First-principles data

Crystal, Space group, Case, Functional, Remark, Volume [Å³/atom], measured
GaAlO3, Cm, -, vdW-DF-cx, -, 10.1, -
B2 NiAl, Pm-3m, at 4 GPa, PET-OMat-S (machine-learned potential), -, 11.7, NiAl (Pm-3m) at ambient pressure: volume 11.96 Å³/atom (diffraction)
ScSbSe2Te, R3m, -, SevenNet-0+D3(BJ) (machine-learned potential), -, 26.5, -
Li3VNi3O8, R-3m, -, DFT-PBE, -, 9.4, -
InBAsSb, Pmm2, (001) in-plane biaxial strain of +1%, DFT-PBEsol, -, 22.4, -
enargite-type Cu3PSe4, -, -, DFT-r2SCAN, -, 20.4, volume 20.45 Å³/atom (diffraction)
PdIr, R-3m, +2.4% biaxial strain in the (0001) plane, DFT-r2SCAN, -, 15.0, -
Mn2NiAuSb2, R3m, -, PET-OMat-S (machine-learned potential), -, 19.8, -
rutile GeO2, P42/mnm, (001) in-plane biaxial strain of +1%, rigid-ion Morse (force field), -, 9.5, unstrained GeO2 (P42/mnm): volume 9.22 Å³/atom (diffraction)
hcp Cd, -, -, CHGNet 0.3.0 (machine-learned potential), -, 22.6, volume 21.59 Å³/atom (diffraction)
mullite-type Bi2Al4O9, -, (001) in-plane biaxial strain of -2.25%, PET-OMat-S+D3(BJ) (machine-learned potential), -, 11.6, "unstrained Bi2Al4O9 (Pbam): volume 11.91 Å³/atom (300 K, diffraction)"
Cd2Mg2S3Se, Pmm2, -, DFT (LDA), -, 23.8, -
Sr2CaZr3O9, P4/mmm, pressurized to 4.5 GPa, CHGNet 0.3.0 (machine-learned potential), -, 14.3, -
SnSi7, R3, pressurized to 1.5 GPa, PET-OMat-S (machine-learned potential), -, 19.5, -
InAgSi2O6, I-42m, pressurized to 4 GPa, SevenNet-l3i5+D3(BJ) (machine-learned potential), -, 9.0, -
Li2TiSiO5, P4/nmm, (001) in-plane biaxial strain of -0.75%, rigid-ion Morse (force field), doubtful: it relaxed to a cell whose proportions differ from the given one's by over 8%, 9.7, -
TmMnAl9, P63/mmc, -, DFT-PBE, -, 17.5, -
NbVO5, Cm, -, DFT-PBEsol, -, 12.9, -
nickeline (NiAs), P63/mmc, at 10 GPa, DFT-PBEsol, -, 13.2, NiAs (P63/mmc) at ambient pressure: volume 14.07 Å³/atom (diffraction)
AuNiPdSn, P3m1, -, revPBE, -, 17.9, -
PbCdSe2, R-3m, -, TPSS, -, 26.3, -
Sc2Nb2AuCu, Cm, -, PET-OMAD-S (machine-learned potential), -, 17.8, -
CdB2I8, P-3m1, -, PBE+D3(BJ), -, 40.4, -
InGaSe2, R3m, -1.6% biaxial strain in the (0001) plane, PBE+D3(BJ), -, 26.1, -
wurtzite SnC, P63mc, -, DFT-PBEsol, -, 15.9, -
SiC, R-3m, -, DFT-r2SCAN, -, 10.9, "SiC (24-layer polytype, R3m): volume 10.37 Å³/atom (diffraction)"
Na5AgF6, P2/m, +0.8% [100] uniaxial strain, DFT-PBE, -, 13.5, -
MgZrH6, R-3m, -, PET-OMAD-S (machine-learned potential), -, 6.8, -
CdAl2Se4, Fd-3m, -, PET-OMat-S (machine-learned potential), -, 23.6, CdAl2Se4 (I-4): volume 25.20 Å³/atom (diffraction)
ZrTiO4, Cmmm, (100) in-plane biaxial strain of +0.8%, PET-MAD-S 1.6 (machine-learned potential), -, 11.8, -
Cu2CrSnS4, I-42m, -, MACE-MPA-0 (machine-learned potential), doubtful: it relaxed to a cell whose proportions differ from the given one's by over 8%, 20.5, -
ThTi2O6, C2/c, +1% [010] uniaxial strain, PET-MAD-S 1.6 (machine-learned potential), -, 12.2, unstrained ThTi2O6 (C2/c): volume 12.11 Å³/atom (diffraction)